hexagonal Co3Ru [P-6m2, No. 187] by r2SCAN => volume 11.6 Å^3/atom
rhombohedral Mn3FeSi4 [R3, No. 146] by r2SCAN => largest site-resolved magnetic moment 2.11 μB, spontaneous magnetization 0.91 T, unsigned degree of spin polarisation at E_F 53 %, lowest energy among non-FM spin configurations, referenced to FM 55 meV per magnetic atom
rhombohedral Zr3ON [R-3, No. 148] by r2SCAN => net magnetization 0.00 μB/atom
tetragonal ThOTe [P4/nmm, No. 129] by r2SCAN => volume 24.4 Å^3/atom [experimental value: volume 21.47 Å³/atom (diffraction)]
rhombohedral ordered Ba0.5Sr0.5O [R-3m, No. 166] by HSE06 => theoretical min. direct gap 4.00 eV
Pb4SnSe5 [R-3m] by HSE06 (remark: without spin-orbit coupling) => theoretical band gap 0.47 eV
rhombohedral Ca3FeRhO6 [R-3c, No. 167] by r2SCAN => volume 11.8 Å^3/atom [experimental value: volume 11.94 Å³/atom (diffraction)]
Ti6PtIn [Fm-3m] by r2SCAN => mass per unit volume 7.26 g/cm^3, energy above the convex hull of competing phases 114 meV/atom, E_coh 4.85 eV per atom, DOS at the Fermi level 1.11 per eV per atom
tetragonal ThRuSi3 [I4mm, No. 107], (213) face by r2SCAN => specific surface energy 1.65 J/m2
Ni2In-type MnNiGe by r2SCAN => net magnetization 0.00 μB/atom
monoclinic Fe2O(BO3) [P2_1/c, No. 14] by r2SCAN+U => net magnetization 0.00 μB/atom
monoclinic MgAlO(PO4) [P2_1/c, No. 14] by r2SCAN+rVV10 => theoretical band gap 5.79 eV
PbCu2TeS2 [Cmc21] by r2SCAN => mass per unit volume 6.14 g/cm^3, energy above the convex hull of competing phases 93 meV/atom, E_coh 3.39 eV per atom, DOS at the Fermi level 0.79 per eV per atom
orthorhombic SrMgH4 [Cmc2_1, No. 36] by the RPA on a reaction (on r2SCAN's orbitals) => RPA H2 release energy 0.95 eV per molecule
orthorhombic La5Ge6 [Cmmm, No. 65] by r2SCAN (remark: the magnetic order is undecided) => largest site-resolved magnetic moment 0.06 μB, spontaneous magnetization 0.03 T, unsigned degree of spin polarisation at E_F 12 %, lowest energy among non-FM spin configurations, referenced to FM 1 meV per magnetic atom
YCu4Al2 [Cmmm] by r2SCAN => ΔE_f -0.25 eV per atom